When trigonal GaAl$_{2}$N$_{3}$ [P3m1, trigonal] (P3m1 ordering, 17% unlike pairs) is calculated with GW (G0W0 from PBEsol), the computed min. direct gap is 4.367 eV. As measured, GaAl2N3 (alloy, P63mc) has a band gap of 4.87 eV (film, optical transmittance and reflectance). We ran GW (G0W0 from PBE) on orthorhombic SnSiO$_{4}$ [Cmmm, orthorhombic] (in the unit cell of SnGeO$_{4}$) and found that its computed min. direct gap is 2.807 eV. We ran HSE06@PBE on rhombohedral Na$_{2}$HCl [R$\bar{3}$m, rhombohedral] ((10$\bar{1}$0)-plane biaxial strain: -1%) and found that its computed min. direct gap is 5.089 eV. We ran GGA-PBEsol on a freestanding sheet of Hf$_{4}$P$_{2}$Se$_{3}$OCl$_{2}$ and found that its computed min. direct gap is 0.335 eV. When SiO2 [P6222] (-1.5% biaxial strain in the (0001) plane) is calculated with GGA-PBE, the computed min. direct gap is 5.784 eV. Experimentally, unstrained SiO2 (P42/mnm) has an optical gap of 8.75 eV (single crystal, 290 K, optical absorption threshold). We ran HSE06@PBE on R-diniobium pentoxide [C2/m, monoclinic] (+1% strain applied along the [100] axis) and found that its computed min. direct gap is 4.798 eV. As measured, unstrained Nb2O5 (orthorhombic, Pbam) has a band gap of 3.5 eV. When rhombohedral CdZnS$_{2}$ [R3m, rhombohedral] is calculated with HSE06+D3(BJ), the computed min. direct gap is 2.361 eV. When 2H-tungsten(IV) telluride is calculated with vdW-DF2, the computed min. direct gap is 0.757 eV. When a sheet of ZrS2 (-1.5% biaxial strain in its plane) is calculated with HSEsol, the computed min. direct gap is 2.536 eV. When orthorhombic AlB$_{3}$N$_{4}$ [Imm2, orthorhombic] (at a pressure of 6 GPa) is calculated with PBE+D3, the computed min. direct gap is 2.340 eV. When monoclinic Ga$_{5}$AlP$_{5}$As [Cm, monoclinic] (at a pressure of 1 GPa) is calculated with HSE06@PBE, the computed min. direct gap is 1.622 eV. When monoclinic SnGeSi$_{2}$O$_{8}$ [C2, monoclinic] is calculated with GGA-PBEsol, the computed min. direct gap is 3.263 eV. When a freestanding sheet of TiSSe (in the unit cell of SnSSe) is calculated with HSE06, the computed min. direct gap is 1.145 eV. When Al4Se3S [P3m1] is calculated with HSE06, the computed min. direct gap is 3.018 eV. We ran optB88-vdW on tetragonal CdHgBr$_{2}$I$_{2}$ [P$\bar{4}$m2, tetragonal] (uniaxial strain ∥ [110]: +1%, transverse dimensions constant) and found that its computed min. direct gap is 1.112 eV. We ran GW (G0W0 from PBE) on hexagonal ZrSiC$_{2}$ [P6$_{3}$mc, hexagonal] and found that its computed min. direct gap is 1.184 eV.